Computed values

With HISS, we obtain for CGe<sub>6</sub>Si in P3m1 (+1.5% biaxial strain parallel to (0001)) an atomic volume of 20 Å3/atom.

With LDA, we obtain for Ca<sub>6</sub>S<sub>2</sub>Se<sub>3</sub> in C2/m an atomic volume of 25 Å3/atom.

With WC, we obtain for orthorhombic GaScSe2Te in Imm2, no. 44 an atomic volume of 25 Å3/atom.

With SevenNet-0 (machine-learned potential), we obtain for Br<sub>2</sub>H<sub>4</sub>MgO<sub>2</sub> in C2/m an atomic volume of 16 Å3/atom.

With PBEsol, we obtain for CoMn3Ni4 in P4/mmm (remark: not the ground state) an atomic volume of 10 Å3/atom.

Calculations on MoNi<sub>4</sub> intermetallic in I4/m with PBEsol yield an atomic volume of 11 Å3/atom. Experiment gives MoNi4 (I4/m) a volume of 11.66 Å³/atom (diffraction).

With PBEsol, we obtain for Zn<sub>5</sub>Cu<sub>4</sub> intermetallic in I4/mmm (at 12 gigapascals) an atomic volume of 12 Å3/atom.

Calculations on zirconium aluminum gallium carbide (Zr<sub>6</sub>AlGa<sub>2</sub>C<sub>3</sub>) in C2/m with HSE03 yield an atomic volume of 17 Å3/atom.

Calculations on PbSbNO2 in Ima2 with mBEEF yield an atomic volume of 13 Å3/atom.

With optPBE-vdW, we obtain for NiPt<sub>3</sub>Co<sub>4</sub> intermetallic in C222 an atomic volume of 13 Å3/atom.

With TM, we obtain for Al<sub>4</sub>As<sub>2</sub>NP in P-42m (-1% biaxial strain parallel to (001)) an atomic volume of 18 Å3/atom.

Calculations on epsilon-Ag<sub>3</sub>Sn in Pmmn (+0.75% uniaxial strain parallel to [010]) with HISS yield an atomic volume of 19 Å3/atom. As measured, unstrained Ag3Sn (Pmmn) has a volume of 18.49 Å³/atom (diffraction).